Simulation summary

stannite-type Cu2ZnSiS4, biaxially strained by -0.8% in the (110) plane by PBEsol -> V/N 17.4 Å³ per atom [lab value: unstrained Cu2ZnSiS4 (Pmn21): volume 18.26 Å³/atom (296 K, diffraction)]
ScTlSe2O8 [P-3m1] by PBEsol -> V/N 17.1 Å³ per atom
bcc Ge by GFN1-xTB (tight binding) -> V/N 18.4 Å³ per atom [lab value: Ge (Fd-3m): volume 22.63 Å³/atom (diffraction)]
BaPbIn4O8 [Pm] by r2SCAN -> V/N 18.9 Å³ per atom
Mn3NbZn8 [P3m1], at 10 gigapascals by r2SCAN -> V/N 13.4 Å³ per atom
W4ReMo3Sn4 [Amm2], biaxially strained by +1.5% in the (100) plane by PET-MAD-S 1.6 (machine-learned potential) -> V/N 19.0 Å³ per atom
InGaO3 [Cmc21] by PET-OMat-S+D3(BJ) (machine-learned potential) -> V/N 12.8 Å³ per atom [lab value: InGaO3 (P63/mmc): volume 11.42 Å³/atom (diffraction)]
Ag4Cd2SiGeSe4Te4 [C2] by r2SCAN -> V/N 29.0 Å³ per atom